Simulation summary

| crystal | symmetry | case | functional | remark | result | measured |
|---|---|---|---|---|---|---|
| SnSrK2Br6 | R3 | neutral vacancy on the Br sublattice (site 2 of 2), 30-atom cell | DD-PBE0 | doubtful | computed largest gap near E_F 2.731 eV | - |
| tin telluride | Pnma | substitutional Se on the Te site, 6.25% Se | HSE06 | - | computed largest gap near E_F 0.726 eV; computed HOMO-LUMO gap 0.726 eV | undoped SnTe (phase not stated): band gap 0.3 eV (4.2 K, direct, band order inverted at L) |
| Zn5MgS3Te3 | P3m1 | substitutional I on the S site (next to 4 Zn), 1 in 9 | PBEsol | - | computed largest gap near E_F 0.416 eV; computed HOMO-LUMO gap 0.000 eV | - |
| In5AgS4Se4 | P-42m | substitutional Zr on the In site (next to 2 S and 2 Se), 1 in 10 | HSE06 | doubtful: a missing or small moment may come from starting with too little spin, or none | computed largest gap near E_F 1.083 eV | - |
| beta-TaNO | P21/c | Zr substituting for Ta, 1 in 8 | optB88-vdW | - | computed largest gap near E_F 2.029 eV; computed HOMO-LUMO gap 0.000 eV | undoped TaNO (P21/c): band gap 2.5 eV |
| zinc gallium selenide | P-42m | substitutional As on the Se site, 1 in 16 | DD-RSH-CAM | - | computed largest gap near E_F 1.556 eV; computed HOMO-LUMO gap 1.556 eV; total spin magnetic moment of the cell 1 μ_B; largest single-site spin moment (m_max) 0.421 μ_B | undoped ZnGa2Se4 (phase not stated): band gap 2.2 eV (298 K, approximate value) |
| SnAg2BaS2Se2 | C2 | substitutional P on the Se site, 1 in 8 | r²SCAN | - | computed largest gap near E_F 0.608 eV; computed HOMO-LUMO gap 0.000 eV | - |
| wurtzite cadmium sulfide | - | substitutional Te on the Cd site, 1 in 24 | r²SCAN0 | - | computed largest gap near E_F 2.290 eV; computed HOMO-LUMO gap 2.290 eV | undoped CdS (P63mc): band gap 2.5 eV (298 K) |
| layered antiperovskite Li7O2Br3 | I4/mmm | neutral vacancy on the O sublattice, 24-atom cell | B1WC | - | computed largest gap near E_F 3.271 eV; computed HOMO-LUMO gap 2.256 eV | - |
| ordered In0.75Ga0.25Se | R3m | substitutional Sn on the In site (site 2 of 3), 1 in 12 | DD-r²SCANH | doubtful | computed largest gap near E_F 0.445 eV; total spin magnetic moment of the cell 0.250 μ_B; largest single-site spin moment (m_max) 0.042 μ_B | - |
| Ga2S2Te | I4_1md | substitutional As on the S site, 1 in 12 | r²SCAN | - | computed largest gap near E_F 2.011 eV; computed HOMO-LUMO gap 0.000 eV | - |
| Al6PAsSb4 | P1 | neutral P interstitial, 48-atom cell | DD-r²SCANH | - | computed largest gap near E_F 1.269 eV; computed HOMO-LUMO gap 1.269 eV; total spin magnetic moment of the cell 1 μ_B; largest single-site spin moment (m_max) 0.293 μ_B | - |
| PtS | P42/m | Sc substituting for Pt (site 2 of 3), 1 in 16 | BEEF-vdW | - | computed largest gap near E_F 0.261 eV; computed HOMO-LUMO gap 0.000 eV | undoped PtS (P42/mmc): optical gap 0.8 eV (300 K, direct) |
| GeSi11 | P31m | neutral antisite Ge on the Si sublattice (site 4 of 5), 36-atom cell | DD-RSH-CAM | - | computed largest gap near E_F 0.860 eV; computed HOMO-LUMO gap 0.860 eV | - |
| Mg2Mo3O8 | P63mc | - | DD-RSH-CAM+SOC | doubtful: this method may have relaxed the cell to another structure than the given one | computed largest gap near E_F 2.299 eV; computed HOMO-LUMO gap 2.299 eV | - |
| ScAlNb2O8 | Cm | - | N12-SX | - | computed largest gap near E_F 5.005 eV; computed HOMO-LUMO gap 5.005 eV | - |
| magnesium peroxide | Pa-3 | substitutional Ta on the Mg site, 1 in 8 | HSE06 | - | computed largest gap near E_F 3.370 eV; computed HOMO-LUMO gap 3.370 eV; total spin magnetic moment of the cell 3 μ_B; largest single-site spin moment (m_max) 0.689 μ_B | MgO2 (Pa-3): optical gap 4.41 eV (nanostructure, UV-Vis absorption) |
| Cd5MgS6 | P3m1 | neutral antisite Cd on the Mg sublattice, 48-atom cell | HSE06 | - | computed largest gap near E_F 2.368 eV; computed HOMO-LUMO gap 2.368 eV | - |
| AlGa4P3As2 | Cm | - | r²SCAN | - | computed largest gap near E_F 1.772 eV; computed HOMO-LUMO gap 1.772 eV | - |
| ThSnI6 | P-31c | - | HSE06 | - | computed largest gap near E_F 2.468 eV; computed HOMO-LUMO gap 2.468 eV | - |
| SiN2 | Pa-3 | - | revM11 | - | computed largest gap near E_F 12.70 eV; computed HOMO-LUMO gap 12.70 eV | - |
| Sn3Ge3STe5 | P1 | - | HSE06 | - | computed largest gap near E_F 0.366 eV; computed HOMO-LUMO gap 0.366 eV | - |
| SnGe2SiSe8 | P2 | Sb substituting for Se (next to 1 Si and 1 Sn), 1 in 16 | PBE0 | - | computed largest gap near E_F 1.913 eV; computed HOMO-LUMO gap 1.913 eV; total spin magnetic moment of the cell 1 μ_B; largest single-site spin moment (m_max) 0.354 μ_B | - |
| MoSeTe | Imm2 | - | HSE06 | - | computed largest gap near E_F 1.205 eV; computed HOMO-LUMO gap 1.205 eV | - |